Computed values

WC run on wurtzite MgTe (101̄0), t_film = 12.0 Å finished: calculated smallest direct gap = 2.381 eV [experiment: bulk MgTe (β, wurtzite, P63mc): band gap 3.49 eV (direct)]
DFT-r2SCAN run on PtCu [R-3m], (10-11) surface, 6.9 Å film finished: work function = 5.29 eV
DFT-PBE run on M-YTaO₄ [C2/c] finished: lattice constant a = 7.029 Å, lattice constant b = 11.07 Å, lattice constant c = 5.095 Å, β of the conventional cell = 130.6 ° [experiment: b = 10.922 Å (powder X-ray diffraction, on the paper's own axes)]
DFT-PBE run on ZrTiO₄ [Pc] finished: lattice constant a = 4.997 Å, lattice constant b = 4.998 Å, lattice constant c = 5.413 Å, density = 5.019 g/cm³, mean distance to the nearest neighbour = 1.923 Å, β of the conventional cell = 96.33 ° [experiment: ZrTiO4 (orthorhombic, Pbcn): density 5.06 g/cm³]
WC run on Cd₂SeS [P4̄m2] finished: calculated band gap = 0.60 eV
DFT-PBEsol run on ScAl₃O₆ [R3], point defect Cd_{Sc}, substitution level 1/4 finished: calculated widest gap near the Fermi level = 4.708 eV, calculated gap between filled and empty levels = 0.000 eV
DFT-PBE run on cubic InN finished: volume = 16.5 Å³ per atom [experiment: InN (P63mc): volume 15.39 Å³/atom (diffraction)]
DFT (LDA) run on ferroelectric LiNbO₃ (112̄0) [R3c], t_film = 5.2 Å finished: ionization potential = 6.52 eV
RPBE+D3 run on InAlPAs [R3m] (remark: doubtful: it includes the strain energy of another functional's geometry) finished: energy of formation = -0.35 eV per atom
PBE+D3 run on GaP finished: shear modulus (Hill average) = 49.79 GPa, Young's modulus (Hill average) = 122.5 GPa, elastic constant C11 = 123.0 GPa, elastic constant C12 = 52.08 GPa, elastic constant C44 = 62.50 GPa, Poisson's ratio (Hill average) = 0.230 [experiment: shear modulus 56.5 GPa, Young's modulus 142 GPa, C11 140.5 GPa (298 K), C12 62.03 GPa, C44 70.5 GPa (single crystal, 298 K), Poisson's ratio 0.307 (zincblende)]
DFT-PBE run on CdMgSSe [P3m1], In substituting for Cd, 1 in 9 (remark: doubtful: the moment doesn't fit the electron count, so bands are partly filled on this k-mesh) finished: net spin moment of the cell = 0.726 μB, largest spin moment on one atom = 0.174 μB
PET-MAD-S 1.6 (machine-learned potential) run on ZrMoS₄ [P6̄m2], point defect As_{S} (next to 3 Zr), substitution level 1/16 (remark: doubtful: it includes the strain energy of another functional's geometry) finished: substitution energy = 2.77 eV
DFT-PBE run on Cs2PbSnI6 [P4/mmm] finished: volume = 51.3 Å³ per atom
MACE-MPA-0 (machine-learned potential) run on CoTaNbO₆ [Cm] finished: volume = 12.8 Å³ per atom
DFT-PBE run on Li₁₂Cl₉I₂Br [C2/m] finished: energy of formation = -1.71 eV per atom
DFT-HSE06 run on thorite (ThSiO₄), (110)-oriented surface, t_film = 10.1 Å finished: ionization potential = 8.08 eV